DFT results

crystal; space group; case; theory; remark; result; experimental value
Hg₂CdSeTe₂; P3m1, No. 156; neutral Se antisite on the Te site (next to 1 Cd and 3 Hg), 24 atoms/cell; r2SCAN meta-GGA; -; "average displacement of first-nearest-neighbor atoms away from the defect site -0.116 Å; max. displacement of host atoms 0.157 Å"; -
ZnGeO₃ (zinc metagermanate); C2/m, No. 12; -; rigid-ion Morse (force field); -; maximum zone-centre phonon frequency ω_max of the modelled cell 884.0 cm-1; -
MnSTe(100) surface; Pca2₁, No. 29; 5.9 Å thin film; DFT (PBEsol); -; workfunction 4.6 eV; -
CdZnSeTe; R3m; -; r2SCAN meta-GGA; -; "lattice parameter a 4.332 Å; c lattice constant 21.18 Å"; -
lithium silver antimonide (Li₂AgSb); Cmcm, No. 63; (100) surface, 12.1 Å thin film; SCAN; -; ionization potential (IP) 3.4 eV; -
Al₃In₂As₄Sb(11-20) surface; R3m, No. 160; 6.3 Å thin film; DFT-LDA; doubtful: it includes the strain energy of another functional's geometry; γ_surf 0.8 J/m²; -
In₅P₄As; Cm, No. 8; neutral In vacancy defect (site 5 of 5), 30 atoms/cell; PBE+D3; doubtful: the moment doesn't fit the electron count, so bands are partly filled on this k-mesh; "total magnetic moment per cell 0.558 μB; largest on-site spin moment 0.169 μB"; -
SbAsP₂; P1, No. 1; -; PBE+D3(BJ); -; "maximum zone-centre phonon frequency ω_max of the modelled cell 335.2 cm-1; ΔH_mix relative to AsP (Cmc21) and SbP (Cmc21) 17.06 meV atom⁻¹"; -
GeSi₂; P3m1, No. 156; neutral Ge vacancy defect (next to 4 Ge), 48 atoms/cell; DFT (PBEsol); -; computed gap between the highest occupied and lowest unoccupied levels 0.000 eV; -
B1 caesium chloride(001) surface; -; 10.4 Å thin film; HSE06@PBE; -; computed electronic band gap 5.9 eV; bulk CsCl (Pm-3m): band gap 8.3 eV
platinum nickel silicide (PtNiSi₂); Pmc2₁, No. 26; -; AM05; -; density of states within about 0.4 eV of the Fermi energy 0.266 states/eV per atom; -
yttrium lutetium tantalum oxide (YLuTa₂O₈); C2, No. 5; neutral Lu antisite on the Ta site (site 1 of 2), 24 atoms/cell; LAK; -; "total magnetic moment per cell 2 μB; largest on-site spin moment 0.527 μB"; -
Pb3Cd2Se5; C2/m; (010) surface, 6.0 Å film; r2SCAN meta-GGA; -; computed electronic band gap 1.5 eV; -
VBC(11-20) surface; P-6m2, No. 187; 6.9 Å thin film; DFT-LDA; -; "mean NN distance 1.791 Å; extent of the slab's atomic coordinates along the surface normal 5.629 Å; shortest interatomic contact 1.544 Å"; -
lithium cadmium phosphide (Li₄CdP₂); R-3m, No. 166; -; PET-MAD-S 1.6 (machine-learned potential); -; heat of formation -0.6 eV per atom; -
LuN (lutetium(III) nitride); Fm-3m, No. 225; (110) surface, 10.1 Å thin film; rev-vdW-DF2; doubtful: it includes the strain energy of another functional's geometry; γ_surf 2.8 J/m²; -